DFT results

- W2TiTa (Fm-3m): PBEsol electronic density of states near the Fermi level (within about 0.2 eV) 1.149 states/eV per atom, mean magnitude of the group velocity on the Fermi surface 5.412 10⁵ m/s, Hill-averaged shear modulus G_H 69.73 GPa, aggregate Young's modulus Y (VRH) 190.2 GPa, elastic stiffness c11 320.9 GPa, elastic stiffness c12 189.5 GPa
- AlNiRuMg (F-43m): PBEsol ρ(300 K) 4.9 μΩ cm
- LuGeNO2 (Imma): AM05 calculated lowest direct bandgap 1.703 eV
- baddeleyite TiO2: CHGNet 0.3.0 (machine-learned potential) cell volume per atom 10.2 Å³/atom; vs observed: volume 8.68 Å³/atom (diffraction)
- ZnCd2Se2Te (I-4m2): HSE06 calculated lowest direct bandgap 1.426 eV, hole eff. mass (directional harmonic avg.) 0.262 mₑ
- wurtzite SiC, +2.4% [1-100] uniaxial strain: PBEsol on HSE06 bands+SOC orientation-averaged electron mobility at 300 K 1615 cm² V⁻¹ s⁻¹, μ_e along the stress axis at 300 K 1304 cm² V⁻¹ s⁻¹, average electron mobility perpendicular to the stress at 300 K 1770 cm² V⁻¹ s⁻¹, directionally averaged hole mobility at 300 K 312.9 cm² V⁻¹ s⁻¹, μ_p (∥ stress, 300 K) 103.2 cm² V⁻¹ s⁻¹, μ_p (⊥ stress, avg., 300 K) 417.6 cm² V⁻¹ s⁻¹; vs observed: unstrained SiC (4H, P63mc): hole mobility 115 cm²/(V s); unstrained SiC (6H, P63mc): electron mobility 400 cm²/(V s) (300 K, drift mobility, purest material)
- LuScB2O6 (R-3): PBEsol (remark: without LO-TO splitting) ω_max(Γ) 1228 cm-1
- PtRh2Mo3 (P4/mmm): HSE06 (remark: without LO-TO splitting) ω_max(Γ) 245 cm-1